crystal	space group	system	experiment	method	Debye temperature (elastic) [K]
Hg2 S3 Se1 Zn2	No. 156	-	-	r2SCAN meta-GGA	214.4
Al1 Ga3 P3 Sb1	No. 38	-	-	DFT (PBE)	370.9
bcc Fe	Im-3m	-	Debye temperature = 467 K (α, bulk)	DFT-LDA	556.4
In1 N2 Ti1	No. 123	on the lattice of HfTiN2	-	DFT (PBEsol)	624.7
Au	No. 225	-	Debye temperature = 165 K (fcc)	DFT (PBEsol)	149.6
C8 Ge1 Si7	No. 6	-	-	PET-OMAD-S+D3(BJ) (machine-learned potential)	1038
K2 Mg1 O2	No. 71	-	-	DFT (PBE)	315.4
Ge2BiSbTe5	P1	P1 order with 67% unlike pairs	-	PET-MAD-S 1.6 (machine-learned potential)	163.2
NbB2	P6/mmm	on the lattice of VB2	-	r2SCAN+rVV10	1107
Cr1 Si2	No. 139	-	Cr1 Si2 (P6222): Debye temperature = 793 K (single crystal, from elastic constants, from the single-crystal elastic constants of Nakamura)	DFT (PBEsol)	858.3
In2 N5 Sc3	No. 139	-	-	r2SCAN+D3(BJ)	690.1
Hf1 N2 Ti1	No. 123	-	-	rev-vdW-DF2	632.9
α-ZrSi	-	-	-	DFT-LDA	539.8
MgCd2ZnTe4	I-4	-	-	DFT (PBE)	176.5
Hf1 N1	No. 186	-	Hf1 N1 (NaCl type, Fm-3m): Debye temperature = 291 K (298 K, diffraction, X-ray Debye-Waller factors)	PET-OMAD-S (machine-learned potential)	347.4
Hf2 O6 Ti1	No. 21	-	-	DFT (PBEsol)	177.3